compound & space group & system & lab value & theory & theoretical bandgap [eV] \\
\hline
Mg$_2$HfO$_4$ & C2/m, #12 & (1 1 0) surface plane, 12.6 Å thick layer & - & DFT-HSE06 & 4.7 \\
ZrCd3 & Pm-3m & (111) surface, 7.5 Å film & - & DFT-HSE06 & 0.0 \\
MgNi$_6$Ge$_6$ & P6/mmm, #191 & (10$\bar{1}$1) surface plane, 7.6 Å thick layer & - & DFT-PBEsol & 0.0 \\
Sc4AgCu & P4/mmm & (110) surface, 9.1 Å film & - & DFT-r2SCAN & 0.0 \\
Rb$_2$NaMnF$_6$ & - & film with its surfaces parallel to the (100) planes, ca. 12 Å thick & - & DFT-HSE06 & 3.5 \\
Ru4RhAl5 & P4/m & (110) surface, 9.4 Å film & - & DFT-HSE06 & 0.0 \\
In$_3$GaAl$_3$N$_7$ & Cm, #8 & - & - & HSE12s & 2.3 \\
Sr2Ag6Sn & - & (10-10) film, about 10 Å thick (on the ordered crystal's own axes), with Li for the outermost Ag & - & vdW-DF-cx & 0.0 \\
Y$_2$ScZn & P4mm, #99 & (1 1 0) surface plane, 9.7 Å thick layer & - & DFT-PBEsol & 0.0 \\
KZnP & P63/mmc & - & - & DFT-HSE06 & 1.6 \\
Sr2CuPAs & Cmc21 & - & - & HSEsol & 0.0 \\
Hg$_2$NI & P6$_3$/mmc, #194 & - & - & DFT-HSE06 & 1.5 \\
ordered NbAs$_{0.5}$P$_{0.5}$ & Imm2, #44 & (0 1 0) surface plane, 5.1 Å thick layer & - & rMS-RPBEl & 0.0 \\
Ca$_2$CuAgCoO$_2$S$_2$ & I$\bar{4}$m2, #119 & - & - & BEEF-vdW & 0.0 \\
germanium & P4$_3$2$_1$2, #96 & (1 0 0) surface plane, 11.9 Å layer with hydrogen surface passivation & - & DFT-HSE06 & 1.6 \\
HfPt$_3$Pd$_4$ & Immm, #71 & (1 0 0) surface plane, 9.8 Å thick layer & - & DFT-HSE06 & 0.0 \\
Hf$_2$InN & R3m, #160 & (11$\bar{2}$0) surface plane, 4.8 Å thick layer & - & DFT-HSE06 & 0.0 \\
InSn & P$\bar{6}$m2, #187 & (11$\bar{2}$0) surface plane, 4.9 Å thick layer & bulk InSn (phase not stated): band gap = 0 eV (a metal, no gap) & DFT-HSE06 & 0.0 \\
Rh8Pt & - & (110) film, about 11 Å thick ({100} on the underlying cubic axes), with Co for the outermost Rh & - & DFT-HSE06 & 0.0 \\
Ba2AuCu & Amm2 & (010) surface, 11.3 Å film & - & SCAN+rVV10 & 0.0 \\
BaZn$_2$Bi$_2$ & I4/mmm, #139 & (1 0 0) surface plane, 7.5 Å thick layer & - & DFT-r2SCAN & 0.0 \\
Ni$_4$Au$_3$In$_2$ & C2/m, #12 & - & - & HSEsol & 0.0 \\
uranic oxide & Pm$\bar{3}$m, #221 & - & band gap = 2.17 eV (experimental value quoted from Idriss) & DFT-HSE06 & 3.3 \\
YTlGeBr$_6$ & - & film with its surfaces parallel to the (11$\bar{2}$0) planes, thickness: approx. 14 Å, indexing: ordered cell & - & DFT-r2SCAN & 3.7 \\